monoclinic VHf2N3 (P2_1/m)
functional: TPSS
remark: doubtful: it includes the strain energy of another functional's geometry
energy relative to the P2/m ordering: 8.455 meV per atom

α-TeO2 (P4_12_12), -1.2% [110] uniaxial strain
functional: HSE06@PBE
calculated min. direct gap: 4.184 eV
measured: unstrained TeO2 (alpha-TeO2 (paratellurite), P41212): smallest direct gap = 3.79 eV (powder, diffuse reflectance spectroscopy)

orthorhombic In4P3As (Amm2)
functional: PBEsol
remark: doubtful: the gap is so narrow that the bands may be inverted
harmonic mean of the directional hole effective masses: 0.071 m0

trigonal TiO2 (P3_221), with the lattice vectors of GeO2
functional: PBEsol
⟨d_NN⟩: 1.804 Å
average Ti-site bond length (4 nearest neighbors): 1.807 Å

cubic Hg3Na (Pm-3m)
functional: PBEsol
electronic density of states near the Fermi level (within about 0.2 eV): 0.317 states/eV per atom
isotropic shear modulus μ (Hill approximation): 8.92 GPa
E_Hill: 24.36 GPa
elastic tensor component C11: 38.84 GPa
elastic tensor component C12: 25.97 GPa
elastic tensor component C44: 11.09 GPa

W2NbSi6 (C2/m)
functional: LDA
remark: doubtful: it includes the strain energy of another functional's geometry
ΔE_f: -0.47 eV atom⁻¹

wurtzite SiGe
functional: PBE
cell volume per atom: 21.9 Å3/atom

trigonal Al2WTi (P3m1)
functional: PBE
calculated band gap: 0.00 eV

tetragonal PbZnO2 (P4mm), +2% [100] uniaxial strain
functional: optB88-vdW
cell volume per atom: 16.2 Å3/atom

tetragonal Al5Ga2InN8 (P-42m)
functional: PBE
lattice parameter a: 4.521 Å
c-axis lattice parameter: 9.012 Å
density ρ: 4.519 g/cm^3
⟨d_NN⟩: 1.933 Å

cubic TiSiO4 (F-43m), relaxed from I-4
functional: PBEsol
lowest zone-center optical phonon frequency (negative if imaginary): 17.73 cm⁻¹
orientationally averaged electronic relative permittivity ε_r,∞: 2.597
n_∞ (orientational average): 1.612
n_e − n_o: 0.000

rhombohedral Hf2SrBaO6 (R3m)
functional: PBEsol
average electron effective mass: 0.47 m0

CuAu-ordered Ga2PAs (P-4m2), +1% uniaxial strain along [001], other dimensions held
functional: PBEsol
lowest zone-center optical phonon frequency (negative if imaginary): 86.52 cm⁻¹

monoclinic NbTaLi2O6 (C2/m)
functional: PBE
calculated band gap: 3.76 eV

hexagonal WVSe2Te2 (P-6m2)
functional: rev-vdW-DF2
ΔE_f: -0.37 eV atom⁻¹

Sn3TiS8, two-dimensional structure
functional: PBEsol
harmonic mean of the directional hole effective masses: 0.299 m0

monoclinic Si4CSn3 (Pm), +0.8% [100] uniaxial strain
functional: PBEsol
electronic density of states near the Fermi level (within about 0.2 eV): 0.210 states/eV per atom
strain energy: 0.278 meV per atom
uniaxial stress σ (positive in tension): 0.521 GPa

Si-III
functional: EDIP (force field)
lowest zone-center optical phonon frequency (negative if imaginary): 97.07 cm⁻¹

L10 PdMn
functional: LDA
remark: not the ground state; doubtful
electronic density of states near the Fermi level (within about 0.2 eV): 0.535 states/eV per atom

orthorhombic AlGa3As4 (Fmm2)
functional: PBEsol
density ρ: 4.833 g/cm^3
⟨d_NN⟩: 2.461 Å

Hf3P2S3 (P-62m)
functional: MS2
calculated band gap: 0.00 eV

trigonal In3P2As (P3m1), +2% (0001) biaxial strain
functional: GFN1-xTB (tight binding)
cell volume per atom: 27.8 Å3/atom

BiSbTe3, two-dimensional structure, biaxially strained in plane by +0.8%
functional: PBEsol
strain energy: 0.916 meV per atom
mean normal membrane stress (tension positive): 0.578 N/m

monoclinic GaYSc3N5 (Cm)
functional: PBEsol
harmonic mean of the directional hole effective masses: 0.472 m0